AlNbO4 (P21/c) / PW91 / hole eff. mass (directional harmonic avg.): 1.507 m₀
GeBi2Te4, 2D sheet / PBEsol / electron affinity: 4.35 eV
rhombohedral Ge5Si9 (R3m, #160), ε_[0001] = +0.75%, uniaxial / PBE / mean transverse strain ε_trans: -0.112 %
tetragonal VKRb2O8 (I-42m, #121) / MACE-MPA-0 (machine-learned potential) / lowest optical phonon frequency at Γ (imaginary shown as negative): 33.39 cm^-1
Na7LiB4O10 (P1) / PBE+D3(BJ) / theoretical band gap E_g: 3.66 eV
orthorhombic AuO2 (gold dioxide) (Cmcm, #63), in the CuO2 lattice / vdW-DF / DOS within ~0.2 eV of E_F: 0.523 states/eV per atom
trigonal Be2CaCS (P3m1, #156), (0001) plane strained biaxially by +2.4% / PBE (remark: without LO-TO splitting) / highest optical phonon frequency at Γ: 844 cm^-1
orthorhombic MoHfSi4 (Cmme, #67) / PET-OMAD-S (machine-learned potential) / Voigt–Reuss–Hill shear modulus: 94.08 GPa / Hill Young's modulus E_H: 235.9 GPa / Poisson's ratio (Hill): 0.254 / isotropic aggregate V_P: 6.226 km/s / polycrystalline transverse sound velocity: 3.576 km/s / Debye temperature from elastic constants: 484.4 K
hexagonal PbLa2 (P63/mmc, #194) / PBE / DOS within ~0.2 eV of E_F: 1.823 states/eV per atom / Voigt–Reuss–Hill shear modulus: 16.60 GPa / Hill Young's modulus E_H: 44.19 GPa / elastic stiffness coefficient c11: 63.35 GPa / elastic stiffness coefficient c12: 40.98 GPa / elastic stiffness coefficient c13: 26.37 GPa
orthorhombic NbW (Cmmm, #65) / PBEsol / DOS within ~0.2 eV of E_F: 0.607 states/eV per atom / average Fermi velocity: 7.685 10⁵ m/s / Voigt–Reuss–Hill shear modulus: 88.28 GPa / Hill Young's modulus E_H: 237.1 GPa / Poisson's ratio (Hill): 0.343 / isotropic aggregate V_P: 5.139 km/s
hexagonal CrScB2 (P63/mmc, #194) / PBE / magnetic moment per atom: 0.00 μ_B/atom
tetragonal Ba2AlNbO6 (barium aluminum niobate) (P4/mmm, #123) / PBE / theoretical minimum direct band gap: 0.826 eV
wurtzite cadmium telluride (P63mc, #186), ε_[1-100] = +0.5%, uniaxial / r2SCAN0 / theoretical minimum direct band gap: 2.600 eV [measured: CdTe (P63mc): band gap = 1.47 eV (film, UV-Vis absorption)]
trigonal C5Si7 (P3m1, #156), under an applied pressure of 3 GPa / r2SCAN+D3(BJ) / DOS within ~0.4 eV of E_F: 0.163 states/eV per atom
ZrSeTe (P63mc) / LAK (remark: doubtful: so small a gap may close between the k-points) / theoretical band gap E_g: 0.04 eV
GaN (gallium nitride), +1.5% [11-20] uniaxial strain, lateral dimensions fixed / Tersoff (force field) (remark: without LO-TO splitting) / highest optical phonon frequency at Γ: 773 cm^-1 [measured: unstrained GaN (P63mc): highest zone-centre phonon = 692 cm⁻¹ (300 K, inelastic x-ray scattering)]
cubic ZrHfBa2O6 (Fm-3m, #225) / HSE06@PBE / theoretical band gap E_g: 5.13 eV
cubic Ga3Zr (Pm-3m, #221) / r²SCAN (remark: doubtful) / DOS within ~0.2 eV of E_F: 0.451 states/eV per atom / average Fermi velocity: 7.478 10⁵ m/s
trigonal Mo4SSeTe6 (P3m1, #156), (0001) plane strained biaxially by -0.8% / LDA / V/N: 21.9 Å³/atom
rhombohedral Al3GaAs3P (R3m, #160) / GFN1-xTB (tight binding) / incompressibility: 65 GPa
orthorhombic MoW (Ama2, #40), (010) plane strained biaxially by +1.2% / PET-OMAD-S (machine-learned potential) / V/N: 15.9 Å³/atom
zinc-blende BeS (F-43m) / PBEsol / theoretical minimum direct band gap: 5.548 eV
monoclinic SnAu2S3 (Cc, #9) / PET-OMat-S (machine-learned potential) / V/N: 33.0 Å³/atom
TiTaAl2 (Amm2), +2% biaxial strain in the (010) plane, other dimensions held / PBEsol / average nearest-neighbour interatomic distance: 2.797 Å / d_min(Al–first shell): 2.791 Å / maximum first-shell bond length around aluminum: 2.921 Å